compound & space group & system & lab value & functional & mean atomic volume [Å^3/atom] \\
\hline
cubic Pd7Cu & Fm-3m & - & - & OFR2 & 14.3 \\
tetragonal ZrPd2 & I4/mmm & - & - & r2SCAN+rVV10 & 17.0 \\
monoclinic BaSb2O(BO3)2 & P2_1/m & spin-paired calculation & - & r²SCAN & 17.4 \\
hexagonal Sc6MnBi2 & P-62m & - & - & r²SCAN & 23.8 \\
tetragonal FeZn2 & I4/mmm & - & - & r²SCAN & 13.1 \\
cubic monocalcium aluminate (CaAl2O4) & Fd-3m & - & CaAl2O4 (P21/c): volume = 12.76 Å³/atom (diffraction) & r²SCAN & 10.7 \\
Ba2SnTe3 & Pnma & - & - & r2SCAN+rVV10 & 38.8 \\
hexagonal lead(IV) sulfide (PbS2) & P6_3mc & - & - & optB88-vdW & 24.3 \\
TmCrO3 & Pnma & - & - & r²SCAN & 10.6 \\
Li8CeO6 & R-3 & - & - & HSE & 9.6 \\
TlTcO3 & Pm-3m & - & - & r²SCAN & 12.3 \\
cubic Y3Ni6Ga2 & Im-3m & - & - & r²SCAN & 15.8 \\
tetragonal RbCaSb & P4/nmm & - & - & rev-vdW-DF2 & 40.0 \\
cubic bismuth germanate (Bi4Ge3O12) & I-43d & - & volume = 15.22 Å³/atom (diffraction) & r2SCANh & 15.4 \\
SrCa3SiN4 & I41/a & - & - & HSE & 15.8 \\
orthorhombic Sr4Pd5ZnP6 & Immm & - & - & r²SCAN & 19.2 \\